Computed values

Ca2WMoO8 (space group #5) | DFT (PBE) | lattice parameter a: 11.43 angstrom | b lattice parameter: 6.547 angstrom | length of lattice vector c: 4.963 angstrom | lattice angle β of the conventional cell: 113.5 deg
IrRuSe4 (space group #14) | MACE-MPA-0 (machine-learned potential) | G_H: 102.0 GPa | modulus of elasticity (Hill average): 254.7 GPa | maximum phonon frequency at Γ (simulation cell): 253.9 cm⁻¹ | ΔE_mix vs. Pa-3 RuSe2 and Pa-3 IrSe2: -24.30 meV per atom | ν (Hill average): 0.248 | aggregate compressional wave velocity V_P: 5.751 km s⁻¹
Cd8SSeTe6 (space group #25) | DFT (PBE) | calculated widest DOS gap near the Fermi level E_F: 0.429 eV | calculated HOMO-LUMO energy gap ΔE_HL: 0.429 eV
Nb2AsP (space group Imm2), (010) surface, 3.4 Å film | PW91 | ionization energy: 5.0 eV
Bi4I3Br (space group #8), Te substituting for Bi (site 3 of 4), 1 in 12 | BLYP+D3 (remark: doubtful: it includes the strain energy of another functional's geometry) | substitutional energy: 1.1 eV
Cd4ZnSe4S (space group #8) | PET-OMAD-S (machine-learned potential) | G_H: 17.44 GPa | modulus of elasticity (Hill average): 47.27 GPa | maximum phonon frequency at Γ (simulation cell): 268.0 cm⁻¹ | ΔE_mix vs. Cm Cd4ZnS5 and Cm Cd4ZnSe5: 5.537 meV per atom | ν (Hill average): 0.355 | aggregate compressional wave velocity V_P: 3.763 km s⁻¹
GeSi3 (space group #63), neutral antisite Si on the Ge sublattice, 32-atom cell, Si-rich | PET-MAD-S 1.6 (machine-learned potential) | E_f: 0.0 eV
AlGaSb2 (space group P-4m2) | PBE+D3(BJ) | calculated bandgap: 0.5 eV
MgHfO3 (space group R3c), neutral Hf vacancy, 40-atom cell, from the pure elements | DFT (PBEsol) | E_f: 17.0 eV
ZrCuSiAs(100) surface (space group #129), 7.3 Å film | DFT (r2SCAN) | avg. NN distance r_NN: 2.486 angstrom | film thickness (nucleus to nucleus): 6.002 angstrom | smallest interatomic separation: 2.368 angstrom
NaNO2 (space group Imm2) | HSE06@PBE | calculated bandgap: 4.3 eV; vs measured: optical gap = 3.22 eV (77 K, optical absorption onset)
tetragonal thallium indium selenide | DFT (PBEsol) | volume per atom: 27 Å³/atom; vs measured: volume = 27.77 Å³/atom (diffraction)
C54 TiGe2 (space group Fddd), (100) surface, 6.3 Å film | DFT (PBEsol) | avg. NN distance r_NN: 2.544 angstrom | film thickness (nucleus to nucleus): 5.058 angstrom | smallest interatomic separation: 2.507 angstrom
sphalerite zinc telluride(110) surface, 8.7 Å film | HSEsol | ionization energy: 5.8 eV; vs measured: ionisation energy = 5.76 eV ((110) face)
W4Mo3N7 (space group P-6m2), Nb substituting for Mo (site 2 of 2), 16.7% Nb | BLYP | electronic density of states near the Fermi level (within about 0.4 eV): 0.531 states/eV per atom
CdSnTe3 (space group R3m), (11-20) surface, 4.4 Å film | DFT (r2SCAN) (remark: doubtful: it includes the strain energy of another functional's geometry) | surface energy: 0.0 J m-2
ScIn2Al3N6 (space group #156), Sn substituting for In (site 1 of 2), 1 in 6 | PET-OMat-S (machine-learned potential) | substitutional energy: 0.0 eV
ReFe3(0001) surface (space group #194), 4.0 Å film | DFT (r2SCAN) (remark: doubtful) | electronic density of states near the Fermi level (within about 0.2 eV): 1.631 states/eV per atom
stishovite (silicon(IV) oxide) | HSE06@PBE | calculated minimum vertical band gap: 7.160 eV; vs measured: optical gap = 8.75 eV (single crystal, 290 K, optical absorption threshold)
In2AlAs3 (space group Imm2), (100) surface, 8.4 Å film | DFT (PBEsol) | ionization energy: 5.1 eV
NaH (space group Fm-3m), (110) surface, 8.5 Å film | DFT (r2SCAN) | film thickness (nucleus to nucleus): 6.628 angstrom | smallest interatomic separation: 2.291 angstrom
cobalt metal, (0001) film, about 10 Å thick | DFT (PBEsol) | magnetic moment: 1.6 μ_B/atom
wurtzite ZnS (space group P63mc), (10-10) surface, 6.6 Å film | HSE06@PBE | calculated minimum vertical band gap: 3.584 eV; vs measured: bulk ZnS (2H, P63mc): band gap = 3.91 eV (2 K, gap at Gamma)
Ga4PAsSb2 (space group P1), neutral Ga-on-Sb antisite (site 1 of 2), 32-atom cell | DFT (PBEsol) | electronic density of states near the Fermi level (within about 0.4 eV): 0.153 states/eV per atom
HfNbC2 (space group #166) | DFT (PBEsol) | enthalpy of formation: -0.8 eV per atom
TaWO4 (space group #65), neutral O vacancy (next to 1 Ta and 2 W), 24-atom cell | DFT (PBEsol) | electronic density of states near the Fermi level (within about 0.4 eV): 0.333 states/eV per atom
alpha-germanium(II) telluride, neutral antisite Ge on the Te sublattice, 32-atom cell, Ge-rich | DFT (PBEsol) (remark: doubtful: it includes the strain energy of another functional's geometry) | E_f: 1.5 eV
Sc2Sn2O7 (space group #227), neutral Sc vacancy, 44-atom cell | DFT (PBEsol) | average outward breathing displacement of the defect's nearest neighbours: 0.215 angstrom | maximum host-atom displacement: 0.347 angstrom
In2BiF (space group P4/nmm) | PBE+D3 | electronic density of states near the Fermi level (within about 0.4 eV): 0.291 states/eV per atom
indium gallium zinc oxide (space group #160), neutral interstitial Ga, 28-atom cell | DFT (r2SCAN) | maximum host-atom displacement: 1.281 angstrom
zinc chromite (space group #141), N substituting for O, 1 in 16 | DFT (PBE) | net spin magnetisation per cell: 1 Bohr magnetons | largest on-site spin moment: 2.345 Bohr magnetons
SnTe (space group Immm), Pb substituting for Sn, under -2% of biaxial strain in the (110) plane, 1 in 16 | DFT (PBEsol) | calculated HOMO-LUMO energy gap ΔE_HL: 0.000 eV